Computed values

crystal; space group; case; method; calculated band gap Eg [eV]; experimental value
PtPd2Au; C2/m; (11-20) surface, 4.2 Å film; vdW-DF2; 0.00; -
MoPd2; Cmcm; -; LDA; 0.00; -
Ca2Li8As3P; Pm; -; HSE06; 1.59; -
V2MoAl; Ama2; -; HSE06; 0.00; -
YPt2In; P21/m; -; r²SCAN+SOC; 0.00; -
Pt4SeS3O16; Imm2; -; PBE0-1/3; 3.17; -
Pb2FeNbO6; Fm-3m; -; PBEsol; 0.00; PbFe0.5Nb0.5O3 (perovskite, Cm): band gap = 2.55 eV (powder, UV-Vis spectroscopy)
(11-20)-oriented CrTi2ZrN4 surface; R3m; 7.6 Å thick film; PBEsol; 0.00; -